Q: What does DFT (PBEsol) give for β1-Ni3Si?
A: The lattice constant a is 3.460 Å, the density is 8.182 g/cm³ and the mean distance to the nearest neighbour is 2.447 Å.
In the lab, it shows a = 3.504 Å and a density of 7.91 g/cm³ (X-ray).

Task: estimate the PET-OMat-S (machine-learned potential) result for MgCu4Sn (No. 216) (+2% [110] uniaxial strain).
Answer: volume 14.8 Å³/atom

Task: estimate the DFT-LDA result for ordered Sn0.25Si0.75O2 (No. 12) (+1.5% shear deformation between [100] and [010]).
Answer: hole mass (harmonic mean over directions) 1.428 m_e

Task: estimate the PBE+D3 result for CdZn3S3Se (R3m).
Answer: hole mass (harmonic mean over directions) 0.340 m_e

Task: estimate the optB88-vdW result for NbWS4 (No. 8) (-3% [010] uniaxial strain).
Answer: density of states within about 0.2 eV of the Fermi level 0.520 states/eV per atom, energy relative to the unstrained cell 11.09 meV/atom and uniaxial stress, positive in tension -6.335 GPa

Task: estimate the DFT-LDA result for HfSi3C4 (P3m1).
Answer: energy of formation -0.13 eV/atom

Q: What does DFT (PBEsol) give for Au2PdIn (No. 123) (under biaxial strain of -3% in the (001) plane) (remark: without LO-TO splitting)?
A: The top optical phonon is 170 cm-1.

Task: estimate the LAK result for cubic PbHfO3 (remark: doubtful: it includes the strain energy of another functional's geometry).
Answer: energy of formation -2.92 eV/atom

Task: estimate the DFT (PBEsol) result for a 2D slab of Sb2SeTe2 (strained +1.2% along both in-plane axes) (remark: doubtful).
Answer: ionization energy 5.02 eV

Task: estimate the DFT (PBE) result for YFeNi3B (P6/mmm).
Answer: lattice constant a 5.005 Å and lattice constant c 6.980 Å

Q: What does DFT (PBE) give for CuAu-I-type GaAs0.5Sb0.5 (+1.5% [001] uniaxial strain)?
A: The lattice constant a is 4.214 Å, the lattice constant c is 6.069 Å, the density is 5.181 g/cm³, the mean distance to the nearest neighbour is 2.568 Å, the shortest distance from Sb to its first shell of neighbours is 2.657 Å and the longest distance from Sb to its first shell of neighbours is 2.657 Å.

Q: What does GFN1-xTB (tight binding) give for WTiS3Se (P3m1) (remark: without LO-TO splitting)?
A: The top optical phonon is 438 cm-1.

Q: What does SevenNet-l3i5 (machine-learned potential) give for Mg6CdZnO8 (No. 123)?
A: The volume is 10.4 Å³/atom.

Task: estimate the r2SCAN+D4 result for bcc K.
Answer: elastic constant C44 2.71 GPa and Poisson's ratio (Hill average) 0.339
In experiments on it, the C44 is 1.88 GPa (bcc, single crystal, 295 K, adiabatic) and the Poisson's ratio is 0.35 (bcc, 298 K, annealed).

Task: estimate the DFT (PBE) result for AgCuO4 (No. 74) (+2% [010] uniaxial strain).
Answer: net moment 0.05 μB/atom

Task: estimate the DFT (PBE) result for a 2D slab of PbFI (strained +1.5% along both in-plane axes).
Answer: electron affinity 4.35 eV